| formula | symmetry | case | functional | remark | result | experimental value |
|---|---|---|---|---|---|---|
| ZrNBr | Pmmn | +1.6% biaxial strain in the (001) plane | PBE+D3(BJ) | - | average volume per atom 21.7 Å3/atom | unstrained ZrNBr (Pmmn): volume = 21.37 Å³/atom (diffraction) |
| Ag₂MnV₃O₈ | P31c | - | r2SCAN | - | maximum site-projected spin moment 4.410 Bohr magnetons | - |
| Zn3P2 | Pn-3m | - | PBE+rVV10L | - | density of states N(E) averaged over approximately EF ± 0.2 eV 0.129 states/eV per atom | - |
| SrHfC₃N₆ | R3 | - | PBEsol | - | a-axis length 6.474 Å; c-axis lattice parameter 14.49 Å; theoretical density 3.659 g/cc; average nearest-neighbor distance ⟨dNN⟩ 1.436 Å; min. N–1NN distance 1.226 Å; maximum first-shell bond length around nitrogen 1.232 Å | - |
| SiSSe | P3m1 | +0.75% shear strain between [1-100] and [0001] | PBE+D3(BJ) | - | static dielectric constant 13.6 | - |
| Cd₆S₃SeTe₂ | P3m1 | - | PET-OMat-S (machine-learned potential) | - | E_f -0.55 eV atom⁻¹ | - |
| ferroelectric lithium tantalate | - | - | SevenNet-0 (machine-learned potential) | - | Hill-averaged shear modulus GH 71.96 GPa; aggregate Young's modulus Y (VRH) 178.3 GPa; elastic stiffness c11 197.2 GPa; elastic stiffness c12 53.38 GPa; elastic stiffness c13 75.44 GPa; elastic stiffness c33 230.4 GPa | shear modulus = 92.02 GPa (trigonal, 298 K, Hill average of measured adiabatic single-crystal elastic constants), Young's modulus = 200 GPa (approximate value), C11 = 233 GPa (296 K, ultrasonic velocities), C12 = 46.5 GPa (at constant electric field, at about 296 K, from ultrasonic velocities, on a single crystal), C13 = 80 GPa (single crystal, 298 K, constant field), C33 = 275 GPa (trigonal, single crystal, constant electric field) |
| In₂GaAlS₆ | P6̄m2 | - | PBEsol | - | orientationally averaged effective hole mass (harmonic average) 0.801 m₀; Hill-averaged shear modulus GH 30.07 GPa; aggregate Young's modulus Y (VRH) 80.47 GPa; elastic stiffness c11 117.0 GPa; elastic stiffness c12 82.73 GPa | - |
| FeCo3PdNi3 | P-4m2 | +2.4% uniaxial strain along [001] | PBEsol | - | density of states N(E) averaged over approximately EF ± 0.2 eV 1.141 states/eV per atom; spin polarization ratio near the Fermi energy -69.88 %; maximum site-projected spin moment 2.592 Bohr magnetons | - |
| hexagonal indium(III) nitride | - | - | PET-OMAD-S (machine-learned potential) | without LO-TO splitting | maximum zone-center phonon frequency (no LO-TO splitting) 554 cm^-1 | InN (F-43m): highest zone-centre phonon = 457 cm⁻¹ (film, Raman scattering) |
| Mg3ZnO4 | Pm-3m | +1.5% shear strain between [001] and [110] | r2SCAN | - | static dielectric constant 12.3 | - |
| Ga₄Sb₃As | P3m1 | - | HSE06 | - | calculated band gap 0.00 eV | GaAs0.25Sb0.75 (alloy, F-43m): band gap = 0.68 eV (polycrystal, 300 K, optical) |
| magnesium germanium nitride | R3m | at 15 gigapascals | PET-OMAD-S (machine-learned potential) | - | average volume per atom 11.0 Å3/atom | - |
| NaMo₃Se₃ | P6₃/m | -1% isotropic strain within the (112̄0) plane | PBE | - | average volume per atom 21.5 Å3/atom | - |
| FeB-type titanium monosilicide | - | -1.2% strain applied along the [010] axis | LDA | - | density of states N(E) averaged over approximately EF ± 0.2 eV 0.330 states/eV per atom | - |
| scandium(III) chloride | - | ultrathin sheet | HSE06 | - | calculated band gap 5.51 eV | - |
| NiAs-type platinum monobismuthide | - | at 3 gigapascals | r2SCAN | - | density of states N(E) averaged over approximately EF ± 0.2 eV 0.426 states/eV per atom; average band velocity magnitude at EF 9.520 10⁵ m/s | - |
| Ga₂AsSb | Ima2 | - | PBE | - | relative energy E_rel (reference: R3m ordering) -1.737 meV atom⁻¹ | - |
| W₃Mo₂ | C2/m | -0.8% isotropic strain within the (001) plane | r2SCAN | - | maximum first-shell bond length around tungsten 2.743 Å; out-of-plane strain ε⊥ for the (001) orientation 0.622 % | - |
| YTaO4 | P-4m2 | at 3 GPa | GW (G0W0 from PBE) | - | calculated band gap 3.63 eV | YTaO4 (P2/c): optical gap = 5.1 eV (at an unstated temperature, from absorption and luminescence, on a powder) |
| Li₂NbSe₂ | P4̄m2 | +2.4% isotropic strain within the (001) plane | BLYP | - | average volume per atom 22.6 Å3/atom | - |
| hexagonal Mn₅Si₃ | - | - | PBE | - | E_f -0.36 eV atom⁻¹ | formation enthalpy = -231 kJ/mol, or -0.299 eV/atom (298 K) |
| iron digermanide | Fmmm | -1% isotropic strain within the (110) plane | CHGNet 0.3.0 (machine-learned potential) | - | average volume per atom 14.3 Å3/atom | - |
| rutile hafnia | - | - | PBE0@PBE | - | calculated lowest direct bandgap 6.503 eV | HfO2 (phase not stated): smallest direct gap = 5.9 eV |
| SnGeSi₂O₈ | I4̄m2 | - | PBE | doubtful: it includes the strain energy of another functional's geometry | E_f -1.85 eV atom⁻¹ | - |
| TaMoCo2 | Cmmm | +1.2% shear strain between [001] and [100] | PBEsol | - | average nearest-neighbor distance ⟨dNN⟩ 2.616 Å; min. Ta–1NN distance 2.616 Å; maximum first-shell bond length around tantalum 2.693 Å | - |
| WS2 | P63/mmc | +2.4% biaxial strain in the (0001) plane, other dimensions held | GFN1-xTB (tight binding) | - | E_strain 14.28 meV atom⁻¹; mean in-plane stress (negative in compression) 5.319 GPa | - |
| La₂NiSnO₆ | P2₁/c | +0.5% isotropic strain within the (001) plane | r²SCANh | - | maximum site-projected spin moment 1.711 Bohr magnetons | - |
| GeSi2O6 | C2 | - | PET-OMat-S (machine-learned potential) | - | average volume per atom 13.6 Å3/atom | - |
| TiMoCo₆ | P6̄m2 | - | MACE-MPA-0 (machine-learned potential) | - | Hill-averaged shear modulus GH 90.22 GPa; aggregate Young's modulus Y (VRH) 234.8 GPa; elastic stiffness c11 342.2 GPa; elastic stiffness c12 139.6 GPa; elastic stiffness c13 115.1 GPa; elastic stiffness c33 348.7 GPa | - |
| BiAlO₃ | Pmm2 | - | revPBE+D3(BJ) | doubtful | density of states N(E) averaged over approximately EF ± 0.2 eV 0.102 states/eV per atom | - |
| CoCuRh₄O₈ | F4̄3m | -0.75% strain applied along the [001] axis | PBEsol | - | magnetic moment per atom 0.25 μ_B/atom | - |